| formula | space group | system | expt. | theory | remark | result |
|---|---|---|---|---|---|---|
| IrCo$_5$ | P$\bar{6}$2m, No. 189 | point defect Zn$_{Co}$ (next to 9 Co and 3 Ir), on 1 of 30 sublattice sites | - | DFT (r2SCAN) | - | density of states within about 0.4 eV of the Fermi level 0.807 states/eV per atom; spin polarisation near the Fermi level -62.18 %; largest spin moment on one atom 1.930 μB |
| AlSnO$_3$ | P$\bar{3}$1m, No. 162 | - | - | r²SCAN+D3(BJ)-ATM | - | volume 13.7 Å³/atom |
| KHO | P2$_1$/c, No. 14 | neutral point defect Va$_{O}$, relative to the pure elements, supercell of 24 atoms | - | mBEEF | doubtful: it includes the strain energy of another functional's geometry | defect formation energy 3.94 eV |
| Pd5AuInSb | Amm2 | - | - | MACE-MPA-0 (machine-learned potential) | - | energy of formation -0.38 eV/atom |
| Y4In2O9 | Cm | - | - | DFT (PBEsol) | doubtful | hole mass (harmonic mean over directions) 2.127 m_e |
| ScHfAg4 | P4/mmm | - | - | DFT (PBEsol) | - | density of states within about 0.2 eV of the Fermi level 0.467 states/eV per atom |
| GeSc$_2$Te$_4$ | I$\bar{4}$m2, No. 119 | (100) surface plane, d$_{slab}$ = 8.7 Å | - | DFT (PBEsol) | - | ionization energy 4.69 eV |
| ZrTiNbN$_3$ | I4mm, No. 107 | neutral point defect Va$_{Nb}$, supercell of 30 atoms | - | DFT (r2SCAN) | - | density of states within about 0.4 eV of the Fermi level 0.306 states/eV per atom |
| Ni$_3$Ge$_2$ | R$\bar{3}$m, No. 166 | (0001) surface plane, d$_{slab}$ = 12.2 Å | - | r²SCAN+rVV10 | - | density of states within about 0.2 eV of the Fermi level 0.590 states/eV per atom |
| Mg8Rh2Au | P-1 | neutral N interstitial, 33-atom cell | - | DFT (r2SCAN) | - | largest shift of a host atom 0.318 Å |
| WCo$_2$Al | P4/mmm, No. 123 | point defect Ti$_{W}$, on 1 of 8 sublattice sites | - | DFT (PBEsol) | - | density of states within about 0.4 eV of the Fermi level 0.577 states/eV per atom |
| Hf2TaS4Se2 | P-3m1 | Bi substituting for S (site 2 of 2), 1 in 16 | - | PET-OMat-S (machine-learned potential) | doubtful: it includes the strain energy of another functional's geometry | substitution energy 3.22 eV |
| GeC | P$\bar{6}$m2, No. 187 | point defect Si$_{Ge}$ (3-fold site), on 1 of 16 sublattice sites | - | hybrid DFT (HSE06) | - | calculated widest gap near the Fermi level 1.172 eV; calculated gap between filled and empty levels 1.172 eV |
| CoGe | R$\bar{3}$m, No. 166 | - | CoGe (P213): Debye temperature 403 K (calorimetric, T^3 term of the low-temperature heat capacity) | PET-OMat-S (machine-learned potential) | - | shear modulus (Hill average) 20.05 GPa; Young's modulus (Hill average) 57.53 GPa; Poisson's ratio (Hill average) 0.434; longitudinal speed of sound in a polycrystal 4.454 km/s; transverse speed of sound in a polycrystal 1.517 km/s; elastic Debye temperature 221.1 K |
| TiFe3C | Pm-3m | Hf substituting for Ti, 1 in 8 | - | rMS-RPBEl | - | density of states within about 0.4 eV of the Fermi level 0.545 states/eV per atom |
| MnCoPd$_6$ | P4/mmm, No. 123 | neutral point defect Va$_{Pd}$ (next to 4 Mn and 8 Pd), supercell of 32 atoms | - | hybrid DFT (HSE06) | - | density of states within about 0.4 eV of the Fermi level 0.493 states/eV per atom; spin polarisation near the Fermi level -44.73 %; net spin moment of the cell 33.35 μB; largest spin moment on one atom 4.459 μB |
| CoAl$_3$ | P$\bar{3}$m1, No. 164 | (10$\bar{1}$0) surface plane, d$_{slab}$ = 14.6 Å | - | hybrid DFT (HSE06) | - | work function 4.04 eV |
| Ta$_4$Cr | I4/m, No. 87 | (100) surface plane, d$_{slab}$ = 7.2 Å | - | SCAN+rVV10 | - | density of states within about 0.2 eV of the Fermi level 1.098 states/eV per atom |
| Ti$_3$PtO | I4/mcm, No. 140 | - | - | hybrid DFT (HSE06) | - | density of states within about 0.4 eV of the Fermi level 0.678 states/eV per atom |
| WPt5 | Cmmm | (100) surface, 3.9 Å film | - | DFT (PBEsol) | - | work function 5.54 eV |
| Ta$_2$SnSe$_4$ | Imm2, No. 44 | (100) surface plane, d$_{slab}$ = 5.1 Å | - | DFT (PBEsol) | - | density of states within about 0.2 eV of the Fermi level 0.397 states/eV per atom |
| Ca$_2$MgV$_2$O$_8$ | R$\bar{3}$m, No. 166 | - | - | DFT (r2SCAN) | - | volume 12.5 Å³/atom |
| Zr$_2$VPdN | P4/mmm, No. 123 | - | - | DFT (r2SCAN) | doubtful: the cells may be in different spin or electronic states, so their differences needn't come from the stated change | lattice constant a 4.508 Å; lattice constant c 3.819 Å |
| Mo$_4$GaSe$_8$ | I$\bar{4}$m2, No. 119 | point defect S$_{Se}$ (3-fold site), on 1 of 16 sublattice sites | - | DFT (PBEsol) | doubtful: the cells may differ in a second way, such as a distortion that only some of them made, so their differences needn't come from the stated change | substitution energy -0.61 eV |